DFT results

1. hexagonal YAgAl [P$\bar{6}$m2]: PET-OMAD-S (machine-learned potential) mean atomic volume 21.0 Å3/atom
2. rhombohedral LaScIn$_2$O$_6$ [R$\bar{3}$]: HSE computed E$_{gap}$ 4.42 eV
3. CuInGa4S8 [P-42m]: GGA-PBEsol lowest optical phonon frequency at Γ (imaginary shown as negative) 62.11 cm-1
4. tetragonal NiSn$_4$ [I4/mmm]: HSE (remark: without LO-TO splitting) ω$_{max}$(Γ) 169 cm-1
5. orthorhombic YGaAl$_3$N$_5$ [Imm2], (100) in-plane biaxial strain of +0.5%: r2SCAN+D3(BJ) average high-frequency dielectric constant 5.178, n$_∞$ (orientational average) 2.276
6. tetragonal Rb$_2$MoF$_4$Br$_2$ [I4/mmm]: GGA-PBEsol (remark: doubtful: two programs disagree under PBEsol) largest local magnetic moment (spin contribution) 1.139 μ_B
7. γ-CsPbI3 [Pnma], +0.5% biaxial strain in the (001) plane: DD-RSH-CAM computed direct band gap 3.877 eV
8. monoclinic ordered Mg$_{0.25}$Cd$_{0.5}$Hg$_{0.25}$Te [Pm]: GGA-PBEsol mean atomic volume 34.0 Å3/atom
9. tetragonal TiPdRhGa [I$\bar{4}$m2]: GGA-PBEsol elastic stiffness constant C$_{13}$ 162.4 GPa, elastic stiffness constant C$_{33}$ 288.7 GPa, elastic stiffness constant C$_{44}$ 80.67 GPa, orientationally averaged unscreened plasma frequency 2.008 eV, bare in-plane plasma frequency ω$_p$,ab 1.554 eV, ω$_p$ ∥ c 2.695 eV
10. InVO$_4$-V, (100) in-plane biaxial strain of +1.5%: r²SCAN mean atomic volume 11.2 Å3/atom; vs measured: unstrained InVO4 (Cmcm): volume = 13.53 Å³/atom (diffraction)
11. rhombohedral Cd$_4$Mg$_3$Se$_2$Te$_5$ [R3m]: AK13 hole effective mass (harmonic mean over directions) 0.527 m_e
12. monoclinic ordered Sc$_{0.5}$In$_{0.25}$Ga$_{0.25}$N [P2/m]: GGA-PBEsol mean atomic volume 11.1 Å3/atom
13. tetragonal Ag$_5$Al [P4/mmm], at 3 GPa: HSE density of states within about 0.2 eV of the Fermi energy 0.241 states/eV per atom
14. Ti2Pd2GeSi [R3m], +1.2% biaxial strain in the (0001) plane: GGA-PBEsol ΔE vs. the undeformed cell 4.203 meV per atom, avg. in-plane stress (+ = tension) 3.321 GPa
15. tetragonal RhCu$_2$Ga [P4/mmm], +3% axial strain in the [110] direction: r²SCAN (remark: doubtful) c-axis length 3.855 Å
16. LaSAt [C2/m]: DD-RSH-CAM computed E$_{gap}$ 3.61 eV